Calculated properties

Task: estimate the PET-OMat-S (machine-learned potential) result for Pt2CoNi2Al5 [C2/m] (+1.6% uniaxial strain along [010]).
Answer: atomic volume 13.2 A^3/atom

Task: estimate the DFT-PBE result for Tl2As2HfS6 [P-3] (remark: without LO-TO splitting).
Answer: maximum zone-center phonon frequency (no LO-TO splitting) 361 cm^-1

Task: estimate the PET-OMat-S (machine-learned potential) result for Fe2Co7Pd [P3m1].
Answer: atomic volume 11.5 A^3/atom

Q: What does PBE+D3(BJ) give for 1T-SnS2 (-3.6% axial strain in the [1-100] direction)?
A: The mean strain normal to the load axis is 1.030 %.

Q: What does SevenNet-l3i5+D3(BJ) (machine-learned potential) give for Cs2YAsSe [P-6m2] ((0001) in-plane biaxial strain of +1%)?
A: The atomic volume is 44.6 A^3/atom.

Task: estimate the DFT-r2SCAN result for anti-CdCl2-type Cs2O [R-3m] (+1.2% biaxial strain in the (0001) plane) (remark: without LO-TO splitting).
Answer: maximum zone-center phonon frequency (no LO-TO splitting) 272 cm^-1

Q: What does DFT-PBEsol give for CdMnSSe [Cm] (-1.5% biaxial strain parallel to (001), zero out-of-plane strain)?
A: The highest spin magnetic moment among all atomic sites is 4.056 μB, the strain energy per atom is 4.708 meV/atom and the average in-plane stress (tensile positive) is -2.017 GPa.

Task: estimate the DFT-PBEsol result for CaMnBi2 [I-4m2] (+1.5% uniaxial strain along [100]).
Answer: highest spin magnetic moment among all atomic sites 3.638 μB, strain energy per atom 1.074 meV/atom and σ (uniaxial, tension positive) 0.990 GPa
Experimentally, CaMnBi2 (P4/nmm) has an ordered moment of 3.73 μB (for Mn, at 10 K, by neutron diffraction, on a powder).

Task: estimate the r²SCAN+rVV10 result for AlP2N3 [Fmm2].
Answer: calculated bandgap 0.00 eV

Q: What does DFT-PBE give for Sc2O3 [R-3c]?
A: The atomic volume is 11.9 A^3/atom.
Experimentally, Sc2O3 (Ia-3) has a volume of 11.80 Å³/atom (diffraction).

Task: estimate the DFT-r2SCAN result for HfZr5Au2Ag [Fmm2] ((001) in-plane biaxial strain of +3%).
Answer: cell parameter a 4.769 angstrom, unit-cell parameter b 14.28 angstrom, c-axis lattice parameter 11.31 angstrom, mass per unit volume 9.801 g/cm³, mean nearest-neighbour distance 2.956 angstrom and shortest Ag nearest-neighbour distance 2.967 angstrom

Task: estimate the DFT-PBE result for a sheet of V3GeSe8 (biaxially strained in plane by +2.4%) (remark: doubtful).
Answer: D(E) averaged from about 0.2 eV below to about 0.2 eV above EF 0.565 states/eV per atom and spin polarisation in the vicinity of the Fermi level 17.21 %